Simulation summary

Compound, Symmetry, Case, Method, Remark, Result, expt.
AlGa3O6, R3, "neutral Al-on-Ga antisite defect (Al_Ga) (site 1 of 3), 40-atom simulation cell", PBE0@PBE, -, theoretical largest energy gap near the Fermi level 5.490 eV; theoretical E_gap (HOMO-LUMO) 5.490 eV, "Al0.5Ga1.5O3 (alloy, monoclinic beta, C2/m): band gap = 5.15 eV (film, XPS energy loss onset)"
Ge3N8Si3, R3, "neutral N vacancy (V_N) (next to 3 Si), 28-atom simulation cell", GGA-PBE, -, average nearest-neighbor outward relaxation at the defect site 0.014 angstrom; maximum host-atom displacement 0.122 angstrom, -
CaGeSi, R3m, "(11-20) surface, 5.9-Å-thick slab", PBE+D3(BJ), -, electronic DOS in a window of about ±0.2 eV centered on the Fermi energy 0.755 states/eV per atom, -
MoTe4W, Cm, "isolated sheet, 1L", rev-vdW-DF2, -, average distance from each atom to its closest neighbor 2.730 angstrom; thickness excluding van der Waals radii 3.635 angstrom; lattice parameter a 3.532 angstrom; b lattice parameter 6.119 angstrom, -
Pb5S3Se2, Imm2, "(100) surface, 8.6-Å-thick slab", GGA-PBE, -, average distance from each atom to its closest neighbor 2.784 angstrom; distance between the top and bottom atomic planes of the slab 6.492 angstrom; minimum interatomic distance 2.756 angstrom, -
beta-mercury sulfide, -, "(110) surface, 6.3-Å-thick slab", Stillinger-Weber (force field), -, surface energy per unit area 0.66 J/m2, -
Y2Ni2Ge, Immm, "(100) surface, 4.1 Å film", GGA-PBEsol, -, electronic DOS in a window of about ±0.2 eV centered on the Fermi energy 0.789 states/eV per atom, -
Ag, Fm-3m, -, WC, -, compression modulus 114 GPa, bulk modulus = 100 GPa (fcc)
Ga5AsSb4, Imm2, "(100) surface, 4.3 Å film", GGA-PBE, -, conduction band minimum below the vacuum level 3.89 eV, -
AlBMo MAB phase, -, -, r2SCAN+rVV10, -, theoretical E_gap 0.00 eV, "band gap = 0 eV (metallic, no gap)"
CoPtSi2, P21, "(001) surface, 14.4-Å-thick slab", MACE-MPA-0 (machine-learned potential), -, surface energy per unit area 1.23 J/m2, -
SnSiS2Se2, C2, "neutral S vacancy, under +3% of biaxial strain in the (001) plane ({110} on the underlying tetragonal axes), 30-atom cell", PBEsol+D3(BJ), -, theoretical largest energy gap near the Fermi level 1.511 eV; theoretical E_gap (HOMO-LUMO) 1.511 eV, -
In5GaAl4P10, Pm, -, TPSS, doubtful, average electron effective mass 0.37 m_0, -
PtS2, Pnnm, "(001) surface, 7.4 Å film", revPBE, -, surface energy per unit area -0.15 J/m2, -
fcc aluminum, -, "(111) surface, 20.9-Å-thick slab", GGA-PBE, -, surface energy per unit area 0.86 J/m2, Al (Fm-3m): mean surface energy = 0.98 J/m² (crystal-vapor)
NaLiGa2Te4, I-4, "(100) surface, 10.1 Å film", r²SCAN, doubtful: it includes the strain energy of another functional's geometry, surface energy per unit area 0.36 J/m2, -
GeBi2Te4, -, "neutral Te vacancy (next to 3 Bi and 3 Ge) in a sheet, under +3% of biaxial strain in its plane, 28-atom cell", GGA-PBE, doubtful, ionization potential (IP) 4.61 eV, -
manganese telluride (MnTe), P-3m1, -, GGA-PBE, -, electronic DOS in a window of about ±0.4 eV centered on the Fermi energy 0.432 states/eV per atom; spin polarization P close to the Fermi level 0.72 %; maximum local spin moment 3.760 Bohr magnetons, "MnTe (NiAs type, P63/mmc): ordered moment = 5 μB (for Mn)"
CrMnTe2, P4/mmm, -, PET-OMat-S (machine-learned potential), -, compression modulus 51 GPa, -
S3SeW2, P3m1, +1% biaxial strain in the (0001) plane, GFN1-xTB (tight binding), -, theoretical largest energy gap near the Fermi level 1.592 eV; theoretical E_gap (HOMO-LUMO) 1.592 eV, -
Al4As8GaIn3, Amm2, -, GGA-PBEsol, -, hole eff. mass (directional harmonic avg.) 0.142 m_0, -
AlInSc2O6, R3, -, GGA-PBEsol, -, formation enthalpy -2.98 eV/atom, -
demicheleite-(Cl) (bismuth sulfochloride), Pnma, "Sb dopant on a S site (Sb_S), sublattice concentration 1/8", PBE+D3, -, total spin magnetic moment of the cell 0.999 Bohr magnetons; maximum local spin moment 0.388 Bohr magnetons, -
Li2KAgF4, I-4, -, GGA-PBE, -, theoretical largest energy gap near the Fermi level 2.642 eV; theoretical E_gap (HOMO-LUMO) 2.642 eV, -
AlN3Sc2, C2/c, -, vdW-DF-cx, doubtful: it includes the strain energy of another functional's geometry, formation enthalpy -2.03 eV/atom, -
AuInSn, R-3m, -, SevenNet-l3i5 (machine-learned potential), -, compression modulus 56 GPa, -
Mg3O8SiSnZn, R3m, -, GGA-PBEsol, -, mean atomic volume 10.5 Å^3/atom, -
germanium selenide (GeSe), -, isolated sheet, DFT-LDA, -, ionization potential (IP) 4.40 eV, -
CV2, P-3m1, "neutral C vacancy, 27-atom cell", WC, -, electronic DOS in a window of about ±0.4 eV centered on the Fermi energy 0.734 states/eV per atom, -
Nb2Cr2CN, P4mm, -, r²SCAN, -, electronic DOS in a window of about ±0.2 eV centered on the Fermi energy 0.400 states/eV per atom, -
Co2Si2TiV, P21/m, "(010) surface, 3.6-Å-thick slab", GGA-PBE, -, surface energy per unit area 2.40 J/m2, -
Sn3SiGe4, P-43m, -, GGA-PBE, -, lattice parameter a 6.056 angstrom; mass density 5.044 g/cm^3; average distance from each atom to its closest neighbor 2.555 angstrom; average nearest-neighbor distance around Ge (CN = 4) 2.625 angstrom, -